Computed values

[r²SCAN+rVV10] NbTe₂ (niobium ditelluride) [P6₃/mmc]: V/N = 27.8 A^3/atom [measured: NbTe2 (C2/m): volume 26.20 Å³/atom (diffraction)]
[r²SCAN+rVV10] MgBeSe₂ [Pna2₁]: V/N = 21.2 A^3/atom
[DFT-r2SCAN] KZr₂NiIr₃PdAl₂SbAs [R3m]: V/N = 18.9 A^3/atom
[DFT-r2SCAN] TlLaMo₂O₈ [I-4]: V/N = 15.4 A^3/atom